Computed values

| crystal | symmetry | case | expt. | functional | result |
|---|---|---|---|---|---|
| WAlSi | P3₂12, No. 153 | - | - | the bands' velocities (r2SCAN, with PBEsol's spin-orbit correction) | unscreened free-carrier plasma energy (r2SCAN meta-GGA, any SOC correction included) 3.07 eV |
| Hf₂Sb₃Te | Cm, No. 8 | - | - | r2SCAN+rVV10 | formation energy from the elements -0.60 eV/atom |
| Ba₆P₃O | Cmc2₁, No. 36 | - | - | r2SCAN+rVV10 | shear modulus G 10 GPa; Young modulus 28 GPa |
| TiGeO₄ | Cmmm, No. 65 | - | - | r2SCAN+rVV10 | shear modulus G 133 GPa; Young modulus 339 GPa |
| SiTe | Cmc2₁, No. 36 | - | - | optB86b-vdW | formation energy from the elements 0.03 eV/atom |
| MgSe | F-43m, No. 216 | temperature: 300, grain: 20 | - | Boltzmann equation in PET-MAD, on a structure that the potential relaxed and DFT didn't | MLIP-BTE ⟨κ_lat⟩ at room temperature 24.72 W/(m K); κph at room temperature along the most thermally conductive direction, from the BTE using a machine learning potential (MLP) 24.72 W/(m K); MLIP-BTE phonon thermal conductivity at room temperature, minimised over all directions 24.72 W/(m K); lattice thermal conductivity anisotropy ratio κ_max/κ_min at room temperature (BTE, machine-learned potential) 1.00; direction-averaged LTC in the isotopically pure limit at room temperature (MLP-based phonon BTE) 27.56 W/(m K); mean ratio of phonon linewidth to phonon frequency at room temperature from the Boltzmann equation with MLIP force constants 0.67 % |
| BeGeN₂ | Pna2₁, No. 33 | - | BeGeN2 (Pmc21): band gap 4.9 eV (powder, diffuse reflectance) | r2SCAN+U | calculated VBM–CBM gap 4.14 eV |
| MgZr₆Sn | P-6m2, No. 187 | - | - | r²SCAN | cell volume per atom 22.4 A^3/atom |